Within PBE0@PBE, a (010)-oriented monoclinic KO₃Cl surface (8.4 Å slab) is found to have an electron affinity of 0.6 eV.
rhombohedral KCsGe₂I₆ in R3m was studied in DFT-r2SCAN, where its computed bandgap energy equals 1.2 eV.
Within PBE+D3(BJ), monoclinic Ca₄SrBaF₁₂ in C2/m is found to have an effective mass of electrons of 0.54 m₀.
a (100)-oriented tetragonal hafnium oxide surface (19.5 Å slab) was studied in HSE06@PBE (remark: doubtful: the k-points may have missed a band edge, or a crossing of bands), where its computed minimum direct band gap equals 5.447 eV. In the lab, bulk HfO2 (monoclinic, P21/c) shows a smallest direct gap of 5.61 eV (powder, 300 K, diffuse reflectance).
Within PET-OMat-S (machine-learned potential), the (101) surface of Pt2Si in I4/mmm (9.8 Å film) is found to have a surface energy of 1.3 J/m^2.
Within HSE03, a (112̄0)-oriented rhombohedral ordered Ga₀.₂Al₀.₈P surface in R3m (3.9 Å slab) is found to have a computed minimum direct band gap of 2.832 eV.
a (100)-oriented orthorhombic ordered RuP₀.₅As₀.₅ surface in Pmn2₁ (9.6 Å slab) was studied in DFT-PBEsol, where its workfunction equals 4.9 eV.
Within PBE+D3(BJ), the neutral Al_{Ga} defect in rhombohedral ordered Ga₀.₂Al₀.₈N in R3m (relative to the pure elements, supercell of 40 atoms) (remark: doubtful: it includes the strain energy of another functional's geometry) is found to have a formation energy E_f of -1.9 eV.
Within DFT-PBE, a neutral Pt interstitial in fluorite-type PtGa2 in Fm-3m (24-atom cell) is found to have an electronic density of states near the Fermi level (within about 0.4 eV) of 0.405 states/eV per atom.
Within PET-MAD-S 1.6 (machine-learned potential), Sn substituting for Al (next to 3 Al, 3 Cu, 3 Ni and 1 Pt) in PtNiCuAl3 in R3m (1 in 12) is found to have a ΔE_sub of 0.3 eV.
Within DFT (LDA), Ni₁₆V₆Si₇ G-phase (remark: doubtful: it includes the strain energy of another functional's geometry) is found to have an enthalpy of formation of -0.5 eV/atom.
orthorhombic CdZn₃Te₂Se₂ in Cmm2 was studied in optB88-vdW, where its effective mass of electrons equals 0.07 m₀.
The (100) surface of LiBeAs in P4/nmm (5.6 Å film) was studied in HSE06@PBE, where its computed minimum direct band gap equals 1.348 eV.
Within DFT-r2SCAN, the (110) surface of ZnCdO2 in P4/mmm (6.8 Å film) is found to have an average nearest-neighbor distance of 2.160 Å, a distance between the top and bottom atomic planes of the slab of 4.724 Å and a shortest interatomic contact of 2.053 Å.
Within DFT (LDA), the (11-20) surface of InGaAlSb3 in P3m1 (4.4 Å film) is found to have a computed minimum direct band gap of 1.322 eV.
a (100)-oriented monoclinic TaTiGe₂Si₂ surface in C2 (8.5 Å slab) was studied in DFT-PBEsol, where its average nearest-neighbor distance equals 2.562 Å, its distance between the top and bottom atomic planes of the slab equals 6.791 Å and its shortest interatomic contact equals 2.539 Å.